We ran vdW-DF3-opt1 on Al2B2NAs3 (Amm2) and found that its V/N is 15.3 Å³ per atom.
When SiP4Se7 (P-3m1) is calculated with optB88-vdW, the V/N is 21.7 Å³ per atom.
We ran PET-MAD-S 1.6 (machine-learned potential) on PtAu5 (P-62m) (-3% uniaxial strain along [1-100]) and found that its V/N is 17.3 Å³ per atom.
When Al7PN2Sb4 (#160) is calculated with PET-OMAD-S (machine-learned potential), the V/N is 21.8 Å³ per atom.
We ran MACE-MPA-0 (machine-learned potential) on AlBSb2 (#160) and found that its V/N is 23.8 Å³ per atom.
When PAsTe3 (#11) is calculated with PBEsol, the V/N is 27.3 Å³ per atom.
When Nb4Rh4As3P (#6) is calculated with PET-OMat-S (machine-learned potential), the V/N is 15.4 Å³ per atom.
We ran PBEsol on Nb7Ru (#139) and found that its V/N is 16.9 Å³ per atom.
When Zr4SnC2Sb (P-6m2) is calculated with MS-B86bl, the V/N is 18.0 Å³ per atom.
When RaSnH6 (#148) is calculated with r2SCAN, the V/N is 13.6 Å³ per atom.
We ran r2SCAN+D3(BJ)-ATM on SrGaAlS4 (#125) and found that its V/N is 23.4 Å³ per atom.
We ran PBEsol on K2MgZrSe3S (#12) (C2/m order with 44% unlike pairs) and found that its V/N is 24.9 Å³ per atom.
When FeNi5 (#189) is calculated with r2SCAN, the V/N is 10.7 Å³ per atom.
When YAgCuPb (#216) is calculated with r2SCAN, the V/N is 20.7 Å³ per atom.
We ran GFN1-xTB (tight binding) on SnGe11 (#21) (-1.5% biaxial strain in the (010) plane) and found that its V/N is 24.5 Å³ per atom.
We ran PBEsol on AuRh7 (#225) (-2.4% uniaxial strain along [110]) and found that its V/N is 13.8 Å³ per atom.
We ran r2SCAN on CdHgZn4O6 (#156) and found that its V/N is 13.4 Å³ per atom.
We ran mBEEF on CeIrAl4Sn2 (#123) and found that its V/N is 21.0 Å³ per atom.
We ran PET-OMAD-S+D3(BJ) (machine-learned potential) on wolframite-type magnesium tungsten oxide (#13) (+1.5% uniaxial strain along [100]) and found that its V/N is 10.8 Å³ per atom. When unstrained MgWO4 (P2/c) is measured, the volume is 11.00 Å³/atom (diffraction).
When VMnCoGe (#99) is calculated with TM, the V/N is 11.7 Å³ per atom.
When cesium orthovanadate (#44) is calculated with r2SCAN, the V/N is 24.0 Å³ per atom.
When Cu2GaAlSe4 (Aem2) (+2.4% biaxial strain in the (001) plane) is calculated with r2SCAN, the V/N is 22.2 Å³ per atom.
We ran PET-OMat-S (machine-learned potential) on Ce3FeSn (#221) and found that its V/N is 26.1 Å³ per atom.
When SrPb5Te6 (C2/m) is calculated with r2SCAN, the V/N is 35.5 Å³ per atom.